Computed values

crystal, space group, case, method, remark, volume [Å³ per atom], experiment
RuScHf, Pmmm, -, PBEsol, -, 18.1, -
NiRuMoW, Pmm2, under uniaxial strain of +0.8% in the [010] direction, AM05, -, 13.7, -
Cl, P2_1/c, -, HSE06+D3, doubtful: it relaxed to a cell whose proportions differ from the given one's by over 8%, 32.6, Cl (Cmce): volume = 29.05 Å³/atom (diffraction)
Zn3P2O8, P-1, under uniaxial strain of -0.75% in the [010] direction, MACE-MPA-0 (machine-learned potential), -, 11.8, unstrained Zn3P2O8 (C2/c): volume = 12.80 Å³/atom (diffraction)
NiTa7, I4/mmm, -, MACE-MPA-0 (machine-learned potential), -, 17.2, -
B11 AuTi, -, -1.5% (110) biaxial strain, TM, -, 16.3, unstrained AuTi (Pm-3m): volume = 17.23 Å³/atom (diffraction)
AgNa2F3, P-3m1, -, HSE06, -, 13.5, -
Ag3AsS4, Pmn2_1, 1 GPa, PBEsol, -, 21.3, Ag3AsS4 (Pmn21) at ambient pressure: volume = 22.33 Å³/atom (diffraction)